Formula  Symmetry  Case  Functional  Volume [Å³/atom]  experiment
Si₅GeN₈  Cc  -1% equibiaxial strain in (001)  r²SCAN  11  -
Hf₃SiO₈  C2/m  -  GGA-PBE  11  -
Zr₃TiO₈  I-42m  -  LDA  11  -
Ba2SrHf3O9  Cmmm  at 5 GPa  r²SCAN  14  -
SrZn₂Sb₂  P-3m1  -  r²SCAN  27  volume = 27.06 Å³/atom (diffraction)
CdSnO₂  P2₁/m  at a pressure of 6 GPa  PBE+D3(BJ)  16  -
Ni6TlAlN2  P4/mmm  -  r²SCAN  11  -
3R-MoSe₂  -  -1% equibiaxial strain in (0001)  PBE+D3(BJ)  19  -
PtSi₄  P4/nbm  -3% uniaxial deformation along [100]  GGA-PBE  15  -
Mo₆CoCu  Pm-3  -  EAM (force field)  15  -
ZrSSe  P3m1  -  r2SCAN+D3(BJ)  24  -
Mg2TiSnO6  R3  -3.6% biaxial strain in the (10-10) plane  rigid-ion Morse (force field)  11  -
CrVS4  Imma  at 2 GPa  CHGNet 0.3.0 (machine-learned potential)  17  -
cubic HfO2  Fm-3m  -  GGA-PBEsol  11  volume = 11.15 Å³/atom (diffraction)
Zn₅S₃Se₂  R3m  -  GGA-PBEsol  20  -
HfVS4  P-4m2  -  PET-OMat-S (machine-learned potential)  19  -
Pd₂NCl  P4₂  -  SevenNet-l3i5 (machine-learned potential)  20  -
WMo2N3  C2/m  +1.2% uniaxial strain along [001]  GGA-PBEsol  10  -
ScTaInAs  Pmmn  -  PET-OMAD-S (machine-learned potential)  20  -
wurtzite InSb  -  -  r2SCAN+D3(BJ)  35  InSb (F-43m): volume = 33.85 Å³/atom (diffraction)
4H-Ge  P6₃/mmc  -  GGA-PBE  24  Ge (Fd-3m): volume = 22.63 Å³/atom (298 K, diffraction)
AlAsO₄  P3₁21  +3% equibiaxial strain in (0001)  SevenNet-l3i5+D3(BJ) (machine-learned potential)  14  unstrained AlAsO4 (P3121): volume = 13.66 Å³/atom (diffraction)
antiperovskite Li₃OCl  -  +2.25% equibiaxial strain in (111)  r²SCAN  12  -
Bi₄Ti₃O₁₂  C2/m  at a pressure of 12 GPa  GGA-PBE  12  Bi4Ti3O12 (Fmmm) at ambient pressure: volume = 12.97 Å³/atom (diffraction)
TiVO4  Pc  -  MACE-MPA-0 (machine-learned potential)  11  -
MoRuN₂  P6₃/mmc  -  MACE-MPA-0 (machine-learned potential)  10  -
Sn₂WSiO₈  R3m  -  PET-MAD-S 1.6 (machine-learned potential)  26  -
HfTiO₄  Pmmm  -  rSCAN  11  -
Cu₂InAlO₄  C2/m  -1% uniaxial deformation along [100]  GGA-PBE  12  -
Be₂ZnCdO₄  Pm  -1% uniaxial deformation along [100]  GGA-PBEsol  10  -
HfSSe  P-3m1  -  LDA  22  -
SnZrO₃  R3m  +0.5% equibiaxial strain in (0001)  GGA-PBEsol  15  -